formula & symmetry & case & method & remark & result & measured \\
\hline
Hg$_2$BiBr & P3m1, trigonal & - & PBEsol & doubtful: it includes the strain energy of another functional's geometry & formation enthalpy -0.10 eV/atom & - \\
fcc Co & - & - & rSCAN & - & electronic density of states near the Fermi level (within about 0.2 eV) 0.701 states/eV per atom; mean magnitude of the group velocity on the Fermi surface 5.311 10⁵ m/s; spin polarisation near the Fermi level -65.86 %; maximum spin magnetic moment on a single atom 1.961 Bohr magnetons & Co (cubic close-packed (fcc), nanocrystalline, Fm-3m): ordered moment 1.8 μB (film, 21.6 nm, for Co, 300 K, SQUID magnetometry) \\
AuCuNiSn & F-43m, cubic & - & r2SCAN+rVV10 & doubtful: it includes the strain energy of another functional's geometry & formation enthalpy 0.10 eV/atom & - \\
WMoS$_4$ & - & two-dimensional crystal, +1% uniaxial strain in its plane, at right angles to a shortest lattice vector & PBE & - & E$_{strain}$ 1.244 meV per atom; uniaxial stress (tension positive) 1.304 N/m & - \\